Computed values

When C$_{8}$H$_{9}$NSe (space group P$\bar{1}$) is calculated with GW (G0W0@r2SCAN), the computed smallest direct gap is 4.256 eV.
We ran N12-SX on Na$_{2}$Cd$_{2}$PSb (space group R3m) and found that its computed smallest direct gap is 0.203 eV.
When TiGaBr$_{6}$ (space group R$\bar{3}$) is calculated with GGA-PBEsol, the lowest optical phonon at the zone centre (negative if imaginary) is 52.36 cm⁻¹.
We ran HSE06 hybrid DFT on SrAsP$_{2}$ (space group P$\bar{1}$) (cell parameters taken from BaAsP$_{2}$) and found that its mean distance to the nearest neighbour is 2.489 Å and its mean distance from the Sr site to its 10 nearest neighbours is 3.443 Å.
When Sr2IrO4 (space group I4/mmm) is calculated with GGA-PBEsol, the density of states within about 0.2 eV of the Fermi level is 0.506 states/eV per atom.
We ran SevenNet-l3i5 (machine-learned potential) on UAu2 (space group Cmmm) and found that its volume is 21 Å³ per atom. As measured, UAu2 (P-3m1) has a volume of 20.30 Å³/atom (diffraction).
We ran rev-vdW-DF2 on MoF6 (space group Pnma) and found that its volume is 15 Å³ per atom. In experiments on it, the volume is 14.16 Å³/atom (diffraction).
We ran GGA-PBEsol on HfPt$_{8}$ (space group I4/mmm) and found that its volume is 15 Å³ per atom.